Within HSE06, monazite-type LaAsO4 (space group #14) is found to have a theoretical energy band gap of 6.4 eV. Zr7WB16 (space group #191) was studied in r2SCAN, where its volume equals 10 Å3/atom. Within r2SCAN, the MnRhGe (112) surface (space group #62) is found to have an electron work function of 4.6 eV. SrMgB2O5 (space group #15) was studied in HSE06, where its theoretical smallest direct gap equals 7.06 eV. The He_i defect in Pd3Al4 (space group #166) was studied in r2SCAN (remark: in a cell of 21 atoms), where its He–host binding energy for a single guest atom equals -1.39 eV and its ΔV_rel(He_i) equals 4.5 Å3. RbTi3N4 (space group #11) was studied in r2SCAN, where its elongation ratio of the Wulff shape equals 1, its flatness of the crystal's equilibrium form equals 5.18, its area fraction of the dominant facet family in the Wulff shape equals 72 %, its area-weighted mean surface energy from the Wulff construction equals 0.35 J/m², its formation energy E_f of 5 nm NPs equals -1.431 eV/atom and its degree of sphericity of the equilibrium crystal habit equals 0.58. Within r2SCAN+rVV10, the (0001) surface of Pm2Cd3F12 (space group P-3) (remark: 4f levels left out) is found to have an E_vac − E_VBM of 9.2 eV. Within r2SCAN, the LiCuZnTe2 (101) surface (space group #115) is found to have a surface energy σ of 0.3 J/m². Sc2Ir3Al9 (space group #15) was studied in r2SCAN, where its shear modulus equals 89 GPa and its Young's modulus equals 222 GPa. Within DD-RSH-CAM, KGaTi2O6 (space group #63) is found to have a theoretical E_g (DD-RSH-CAM) of 6.75 eV. Within r2SCAN, KBaScMoO6 (space group F-43m) is found to have a ΔE_f of -2.9 eV/atom. AgTaO3 (space group R-3) was studied in r2SCAN, where its volumetric mass density equals 8.23 g/cc, its formation energy with respect to competing phases equals 23 meV atom⁻¹ and its cohesive energy per atom equals 6.08 eV/atom. Experiment gives AgTaO3 (perovskite type) a density of 9.244 g/cm³ (X-ray cell volume). Within LDA, PaPd6Bi (space group #123) is found to have a bulk modulus B_0 of 175 GPa. Within r2SCAN, FeNi3 (space group #59) is found to have a net magnetic moment μ of 1.3 μB/atom. As measured, FeNi3 (Pm-3m) has a saturation moment per atom of 1.183 μB (magnetic induction). Pd15BeZnBi7 (space group #1) was studied in r2SCAN, where its volume equals 18 Å3/atom. Ti2GaGeSbTe (space group #115) was studied in r2SCAN, where its net magnetic moment μ equals 0.0 μB/atom.